First-principles data

Formula & Space group & Case & Method & Result & expt. \\
\hline
Al$_{2}$InP$_{2}$Sb & Cm, no. 8 & +1.2% uniaxial strain parallel to [100] & DFT (r2SCAN) & lattice constant a 13.76 Å; lattice constant b 4.125 Å; lattice constant c 5.837 Å; density 3.905 g/cm³; mean distance to the nearest neighbour 2.453 Å; shortest distance from Sb to its first shell of neighbours 2.626 Å & - \\
ZnCd$_{4}$S$_{2}$Te$_{3}$ & R3m, no. 160 & - & DFT (r2SCAN) & lattice constant a 4.377 Å; lattice constant c 53.79 Å; density 5.369 g/cm³; mean distance to the nearest neighbour 2.630 Å & - \\
ZnO & F-43m & - & hybrid DFT (HSE06) & lattice constant a 4.570 Å; density 5.663 g/cm³; mean distance to the nearest neighbour 1.979 Å; shortest distance from O to its first shell of neighbours 1.979 Å; longest distance from O to its first shell of neighbours 1.979 Å & a = 4.47 Å (zinc-blende); ZnO (hexagonal, P63mc): density 5.7 g/cm³ (293 K) \\
Li2Zn2AsP & Cm & -1.2% uniaxial strain along [100] & DFT (r2SCAN) & lattice constant a 14.80 Å; lattice constant b 4.074 Å; lattice constant c 7.027 Å; density 4.431 g/cm³; mean distance to the nearest neighbour 2.488 Å; shortest distance from Zn to its first shell of neighbours 2.410 Å & - \\
ScTi2Fe3 & P4/mmm & - & DFT (r2SCAN) & lattice constant a 2.976 Å; lattice constant c 9.035 Å; density 6.397 g/cm³; mean distance to the nearest neighbour 2.549 Å; mean distance from Ti to its 8 nearest neighbours 2.541 Å & - \\
Hf$_{3}$CO$_{2}$ & Immm, no. 71 & -1% (001) biaxial strain & DFT (r2SCAN) & lattice constant a 3.147 Å; lattice constant b 4.457 Å; lattice constant c 10.26 Å; density 13.37 g/cm³; mean distance to the nearest neighbour 2.215 Å; shortest distance from O to its first shell of neighbours 2.253 Å & - \\
In$_{3}$NaP$_{2}$Te$_{2}$ & P-4m2, no. 115 & -1% (001) biaxial strain & hybrid DFT (HSE06) & lattice constant a 4.267 Å; lattice constant c 13.63 Å; density 4.581 g/cm³; mean distance to the nearest neighbour 2.681 Å; shortest distance from Te to its first shell of neighbours 2.767 Å; longest distance from Te to its first shell of neighbours 3.045 Å & - \\
SnCa$_{3}$Se$_{4}$ & P4/mmm, no. 123 & -1.6% (001) biaxial strain & hybrid DFT (HSE06) & lattice constant a 4.150 Å; lattice constant c 12.04 Å; density 4.443 g/cm³; mean distance to the nearest neighbour 2.935 Å; shortest distance from Se to its first shell of neighbours 2.935 Å; longest distance from Se to its first shell of neighbours 3.031 Å & - \\
Hg$_{4}$MgSTe$_{4}$ & Imm2, no. 44 & - & DFT (r2SCAN) & lattice constant a 4.551 Å; lattice constant b 4.574 Å; lattice constant c 31.52 Å; density 6.929 g/cm³; mean distance to the nearest neighbour 2.741 Å & - \\
Al$_{4}$Mg & I4/m, no. 87 & - & DFT (r2SCAN) & lattice constant a 6.493 Å; lattice constant c 4.045 Å; density 2.575 g/cm³; mean distance to the nearest neighbour 2.852 Å & - \\
ZnCu$_{2}$GeTe$_{3}$S & Cm, no. 8 & +1.2% uniaxial strain parallel to [010] & DFT (r2SCAN) & lattice constant a 8.230 Å; lattice constant b 8.402 Å; lattice constant c 7.055 Å; density 5.662 g/cm³; mean distance to the nearest neighbour 2.408 Å; shortest distance from S to its first shell of neighbours 2.275 Å & - \\
Al$_{4}$SiC$_{4}$ & P6$_{3}$mc, no. 186 & +2% uniaxial strain parallel to [1-100] & hybrid DFT (HSE06) & lattice constant a 3.315 Å; lattice constant c 21.63 Å; density 3.009 g/cm³; mean distance to the nearest neighbour 1.936 Å; shortest distance from Al to its first shell of neighbours 1.907 Å; longest distance from Al to its first shell of neighbours 2.190 Å & unstrained Al4SiC4 (hexagonal, P63mc): density 3.03 g/cm³; unstrained Al4SiC4 (hexagonal wurtzite-type Al4SiC4, P63mc): a = 3.281, c = 21.704 Å (single crystal, XRD and TEM) \\